Calculated properties

TiAg2 in P4/nmm by vdW-DF-C09 -> atomic volume 17 Å³ per atom
CsScSe2 in C2/c by GGA-PBEsol -> atomic volume 37 Å³ per atom
Ge2S3Te in Pmn2_1 by rev-vdW-DF2 (remark: doubtful: it relaxed to a cell whose proportions differ from the given one's by over 8%) -> atomic volume 23 Å³ per atom
Zr2SnS5Se in P3m1 by r²SCAN+D3(BJ) -> atomic volume 23 Å³ per atom
Ni4In7Sn in P-43m by r²SCAN -> atomic volume 20 Å³ per atom
Rb3CuI2 in Immm, +1% biaxial strain in the (001) plane by LDA+U -> atomic volume 43 Å³ per atom
Ca2Pb3O8 in C2/m, at 15 GPa by vdW-DF-C09 -> atomic volume 14 Å³ per atom
Ir7Ga in Fm-3m by r²SCAN+SOC -> atomic volume 14 Å³ per atom
CsRbH2Se2 in P1 by GGA-PBEsol -> atomic volume 30 Å³ per atom
TaNbMo6 in Amm2 by GGA-PBEsol -> atomic volume 16 Å³ per atom
Se2S in C2, biaxially strained by +1% in the (010) plane by rVV10 (remark: doubtful: it relaxed to a cell whose proportions differ from the given one's by over 8%) -> atomic volume 26 Å³ per atom
SrAg2Se2 in R-3m by r²SCAN -> atomic volume 24 Å³ per atom
Mg3CdSe4 in P-4m2 by PET-OMAD-S (machine-learned potential) -> atomic volume 27 Å³ per atom
VGeAs in I4mm by PET-OMAD-S (machine-learned potential) -> atomic volume 14 Å³ per atom
BaIn2Ga2 in I4/mmm, external pressure of 2 GPa by HSEsol+SOC -> atomic volume 24 Å³ per atom
AlInSSe2 in Cc by BEEF-vdW -> atomic volume 28 Å³ per atom
ZnCd2C3N6 in C2/m by r²SCAN -> atomic volume 12 Å³ per atom
Ba2P2O7 in C2/m by r²SCAN -> atomic volume 17 Å³ per atom; vs experiment: Ba2P2O7 (Pnma): volume 16.36 Å³/atom (296 K, diffraction)
Pb2Hg2Zn3Te7 in R3m by r²SCAN+rVV10 -> atomic volume 35 Å³ per atom
LaPt4Ag in F-43m by r²SCAN -> atomic volume 19 Å³ per atom
CdZn4S2Te3 in R3m by r²SCAN -> atomic volume 26 Å³ per atom
Ru4AlGa3 in Im-3m by PET-OMAD-S (machine-learned potential) -> atomic volume 13 Å³ per atom
InP in P6_3/mmc, external pressure of 2 GPa by PET-OMat-S (machine-learned potential) -> atomic volume 21 Å³ per atom; vs experiment: InP (F-43m) at ambient pressure: volume 25.27 Å³/atom (diffraction)
InAl4PAs4 in R3m, uniaxial strain ε = +0.75% along [0001] by SevenNet-l3i5 (machine-learned potential) -> atomic volume 24 Å³ per atom